First-principles data

Crystal & Symmetry & Case & Theory & Remark & Result & expt. \\
\hline
NaLiSi2 & Imm2 & at 1.5 GPa & DFT-PBE & - & lattice parameter a 4.475 Å; b-axis length 6.893 Å; lattice parameter c 6.269 Å; calculated density 1.479 g/cm³; mean NN distance 2.494 Å; d$_{min}$(Na–first shell) 2.812 Å & - \\
BeZnO2 & I-42d & - & DFT-PBE & without LO-TO splitting & highest Γ-point phonon frequency 688 1/cm & - \\
B4 magnesium selenide & - & - & DFT-r2SCAN & - & mean atomic volume 26.2 Å^3/atom & - \\
CoPdCu & P-3m1 & +1.5% biaxial strain in (0001), no Poisson relaxation & PW91 & - & net magnetization 0.65 μB per atom & - \\
Ga$_{3}$Al$_{3}$As$_{5}$Sb & Cm & - & DFT-r2SCAN & - & heat of formation -0.47 eV per atom & - \\
SnPbSSe & Pm & uniaxial strain ∥ [010]: -2.25%, transverse dimensions constant & TPSS & doubtful: the k-points may have missed a band edge, or a crossing of bands & calculated energy gap 0.53 eV & - \\
Zr4C3N & R-3m & -1.6% biaxial strain in the (10-10) plane & DFT-PBE & - & lattice parameter a 3.324 Å; lattice parameter c 31.90 Å; calculated density 6.857 g/cm³; mean NN distance 2.295 Å; d$_{min}$(Zr–first shell) 2.275 Å; distance from zirconium to the furthest atom in its first coordination sphere 2.382 Å & - \\
strontium titanium trioxide & Amm2 & +1.5% uniaxial strain parallel to [001] & B3LYP & - & calculated energy gap 3.96 eV & unstrained SrTiO3 (perovskite, Pm-3m): band gap 3.3 eV \\
Ge7C & C2/m & +2.25% biaxial strain in the (001) plane, other dimensions held & DFT-PBEsol & doubtful & strain-induced change in total energy 11.53 meV per atom & - \\
Mg$_{3}$CdZn$_{2}$O$_{6}$ & Cm & (001) plane strained biaxially by +1% & DFT-PBE & - & strain-induced change in total energy 1.098 meV per atom; average in-plane stress (σ$_{xx}$ + σ$_{yy}$)/2 (tensile > 0) 1.476 GPa & - \\
MnCoNi2 & Pmm2 & -4.5% biaxial strain in the (001) plane & DFT-PBEsol & doubtful & strain-induced change in total energy 45.33 meV per atom & - \\
ordered W$_{0.75}$Mo$_{0.25}$S$_{2}$ & P-6m2 & P = 1.5 GPa & PBE+D3(BJ) & - & lattice parameter a 3.140 Å; lattice parameter c 23.81 Å; calculated density 7.386 g/cm³; mean NN distance 2.400 Å; d$_{min}$(S–first shell) 2.394 Å; distance from sulfur to the furthest atom in its first coordination sphere 2.402 Å & - \\
Sr$_{2}$HfSnO$_{6}$ & I4/m & - & DFT (LDA) & doubtful & hole effective mass (harmonic mean over directions) 2.529 m0 & - \\
nickel & - & ferromagnetic order & DFT-r2SCAN & - & net magnetization 0.68 μB per atom & Ni (fcc, Fm-3m): saturation moment per atom 0.6 μB \\
NaPF4 & Cmcm & - & SevenNet-0+D3(BJ) (machine-learned potential) & - & mean atomic volume 15.3 Å^3/atom & - \\
ordered CrSe$_{0.5}$Te$_{0.5}$ & P4mm & uniaxial strain ∥ [100]: +2.4%, transverse dimensions constant & rev-vdW-DF2 & - & net magnetization 0.16 μB per atom & - \\
Sr$_{2}$ZrO$_{4}$ & Pbam & (010) plane strained biaxially by +0.5% & DFT-PBE & - & mean atomic volume 15.4 Å^3/atom & - \\
MoSeTe & P-6m2 & -1% biaxial strain in the (0001) plane & DFT (LDA) & without LO-TO splitting & highest Γ-point phonon frequency 341 1/cm & - \\
Ge4S2SeTe & Pm & +1% biaxial strain in the (001) plane & DFT (LDA) & - & CBM effective mass 0.22 m0 & - \\
BaAl$_{2}$SnO$_{6}$ & P4/mmm & P = 1.5 GPa & PET-OMat-S (machine-learned potential) & - & mean atomic volume 11.0 Å^3/atom & - \\
α-gallium sesquioxide & R-3c & - & DFT-PBEsol & - & lattice parameter a 4.998 Å; lattice parameter c 13.44 Å; calculated density 6.425 g/cm³; mean NN distance 1.929 Å; d$_{min}$(O–first shell) 1.929 Å; distance from oxygen to the furthest atom in its first coordination sphere 2.076 Å & a = 4.979, c = 13.429 Å (α (corundum type), 297 K, X-ray diffraction), density 6.48 g/cm³ (α, 293 K) \\
TiTaMo$_{4}$ & P2/m & (001) plane strained biaxially by -0.75% & DFT-r2SCAN & - & mean atomic volume 15.9 Å^3/atom & - \\
germanium(II) sulfide & - & 2D sheet, both in-plane lattice constants changed by +1% & DFT-PBE & doubtful: it relaxed to a cell whose proportions differ from the given one's by over 8% & IP 5.15 eV & - \\
WSSe & - & sheet, +4% uniaxial strain along a shortest lattice vector & GFN1-xTB (tight binding) & - & calculated smallest direct gap 1.830 eV & - \\